{"compound": "Cd4SSe2Te", "space_group": "R3m, no. 160", "method": "GGA-PBEsol", "D(E) averaged from about 0.2 eV below to about 0.2 eV above EF [states/eV per atom]": 0.187}
{"compound": "BaCu4Mg4Sr", "space_group": "Cmmm, no. 65", "method": "GGA-PBEsol", "K0 [GPa]": 44}
{"compound": "CsP3Zn4", "space_group": "P4/mmm, no. 123", "method": "WC", "volume per atom [Å^3/atom]": 21, "experiment": "volume = 21.56 Å³/atom (200 K, diffraction)"}
{"compound": "MoRh2Zn", "space_group": "P4/mmm, no. 123", "method": "vdW-DF2", "D(E) averaged from about 0.2 eV below to about 0.2 eV above EF [states/eV per atom]": 0.697, "average Fermi velocity [10⁵ m/s]": 4.977, "G_VRH [GPa]": 77.64, "Young's modulus E in the Hill approximation [GPa]": 200.7, "C11 [GPa]": 307.5, "C12 [GPa]": 80.86}